Simulation summary

[r²SCAN] NaBiO2 (R-3m, no. 166): electron effective mass m* = 0.36 m₀
[GGA-PBE] ErS (F-43m, no. 216), under biaxial strain of -2.25% in the (001) plane, other dimensions fixed: density of states N(E) averaged over approximately E_F ± 0.2 eV = 2.745 states/eV per atom, mean Fermi speed = 0.678 10⁵ m/s, spin polarisation in the vicinity of the Fermi level = -77.90 %, max. atomic spin moment m_s = 2.327 Bohr magnetons, strain energy per atom = -3.516 meV per atom, average in-plane stress (tensile positive) = -2.349 GPa
[GGA-PBEsol] SiC7 (P-43m, no. 215), under biaxial strain of +2.4% in the (001) plane, other dimensions fixed: strain energy per atom = 20.10 meV per atom, average in-plane stress (tensile positive) = 19.29 GPa
[PET-MAD-S 1.6 (machine-learned potential)] Hf3Ge3N8 (R3, no. 146): formation energy from the elements = -0.84 eV atom⁻¹
[EAM (force field)] Ti3Pb (P63/mmc, no. 194): average volume per atom = 22.1 Å³/atom
[SevenNet-l3i5 (machine-learned potential)] L12 PtNi3: formation energy from the elements = -0.09 eV atom⁻¹
[GGA-PBEsol] RuCo3Si4 (R3, no. 146): density of states N(E) averaged over approximately E_F ± 0.2 eV = 0.618 states/eV per atom, spin polarisation in the vicinity of the Fermi level = -33.76 %, max. atomic spin moment m_s = 0.249 Bohr magnetons
[rev-vdW-DF2] MoReS4 (P-6m2, no. 187), at 6 GPa: density of states N(E) averaged over approximately E_F ± 0.2 eV = 0.492 states/eV per atom
[GGA-PBEsol] Sn2SSe (R-3m), on the lattice of Pb2SSe: bulk elastic modulus = 41 GPa
[GGA-PBEsol] cristobalite-type BAsO4 (I-4), +3% biaxial strain in the (001) plane: strain perpendicular to the (001) plane = -2.479 %
[revTPSS] WGeO4 (I-4m2, no. 119): density of states N(E) averaged over approximately E_F ± 0.2 eV = 0.108 states/eV per atom
[PBE+D3(BJ)] PtS2 (P-3m1, no. 164): average volume per atom = 17.2 Å³/atom [expt.: volume 18.26 Å³/atom (diffraction)]